## Li-Ba-Sc compound LiBa6Sc (space group P-6m2)
PBE results
E_form: 0.20 eV atom⁻¹

## ScPO4 (scandium orthophosphate) (space group I-4)
SevenNet-l3i5 (machine-learned potential) results
atomic volume: 22.1 Å3/atom
lab value: ScPO4 (I41/amd): volume 10.43 Å³/atom (diffraction)

## Mg3Cd5Te8 (space group Amm2), Amm2 order with 54% unlike pairs
PET-MAD-S 1.6+D3(BJ) (machine-learned potential) results
Hill shear modulus: 11.76 GPa
modulus of elasticity (Hill average): 32.05 GPa

## SnGeSe2, two-dimensional crystal, +4% equibiaxial in-plane strain
PBE results
directionally averaged hole effective mass (harmonic mean): 0.300 m_e

## BaS (barium sulphide) (space group P6_3/mmc), NiAs-type before relaxation
vdW-DF-cx results
E_form: -2.31 eV atom⁻¹
lab value: BaS (Fm-3m): formation enthalpy -460 kJ/mol (298 K)

## lead hafnium titanium oxide Pb2HfTiO6 (space group Pmm2)
HSE06 results
calculated energy gap: 3.59 eV

## hafnium zirconium selenide HfZrSe4, two-dimensional crystal, uniaxial strain of +2.4% in the sheet plane, transverse to the shortest primitive vector
HSEsol results
calculated minimum direct energy gap: 1.076 eV

## Na3LiNb4O12 (space group C2)
PBEsol results
remark: doubtful
directionally averaged hole effective mass (harmonic mean): 2.934 m_e

## TiYAl2O6 (space group P-3m1), +6.75% shear strain between [1-100] and [0001]
LDA results
spin polarization ratio near the Fermi energy: 99.79 %
maximum atom-resolved spin moment: 0.701 μB

## W2TeSe3, two-dimensional crystal
r2SCAN results
remark: doubtful
electron affinity (EA): 3.90 eV

## indium gallium arsenide InGa2As3 (space group P3m1), +1.6% isotropic strain within the (10-10) plane
PBEsol results
minimum optical phonon frequency ω_min at the Γ point (imaginary modes negative): 43.54 1/cm

## Nb3N5 (space group Cmcm), +1.2% uniaxial strain along [100]
CHGNet 0.3.0 (machine-learned potential) results
atomic volume: 13.3 Å3/atom

## 1144-type RbCaFe4As4 (space group P4/mmm)
PBE results
total magnetic moment per atom: 0.00 μ_B/atom

## Gd2O2Se (space group P-3m1)
SevenNet-l3i5+D3(BJ) (machine-learned potential) results
minimum optical phonon frequency ω_min at the Γ point (imaginary modes negative): 95.74 1/cm

## hafnium molybdenum nitride HfMoN2 (space group P-6m2)
PBEsol results
atomic volume: 10.5 Å3/atom

## indium gallium antimonide InGaSb2 (space group P3m1)
SevenNet-l3i5 (machine-learned potential) results
elastic stiffness coefficient c44: 12.14 GPa
Hill-averaged Poisson ratio: 0.315
HV (empirical estimate): 2.184 GPa
vL (polycrystal): 3.170 km/s
transverse elastic wave velocity in the polycrystal: 1.648 km/s
θD^el: 170.5 K

## CdPt3 (space group Pm-3m)
PBE results
mass per unit volume: 17.57 g/cm^3
avg. NN distance rNN: 2.857 Å
cell length a: 4.040 Å
average distance from the Cd site to its 12 nearest neighbors: 2.857 Å
lab value: a = 3.977 Å (α', ordered Cu3Au type)

## RbFe2P6O18 (space group P-1)
PBE+U results
total magnetic moment per atom: 0.04 μ_B/atom

## In3AlNSb3 (space group Pmm2), +0.5% isotropic strain within the (001) plane
AM05 results
density of states within about 0.2 eV of the Fermi energy: 0.202 states/eV per atom

## SnSb2S2Te2, sheet, -1% biaxial strain in its plane
PBEsol results
remark: doubtful
electron affinity (EA): 4.02 eV

## Hf2Ti2C3N (space group R3m), pressure: 12 GPa
PBE results
atomic volume: 10.8 Å3/atom

## palladium nickel tin silicide PdNi3Sn2Si2 (space group Pm), -0.5% isotropic strain within the (001) plane
PBEsol results
atomic volume: 15.0 Å3/atom

## Pb2WTeO8 (space group I-4)
HSE06@PBE results
calculated energy gap: 3.75 eV

## rhombohedral BiFeO3 (space group R3c), +2.4% biaxial strain in the (0001) plane
PBEsol results
remark: doubtful
average electron effective mass: 3.20 m_e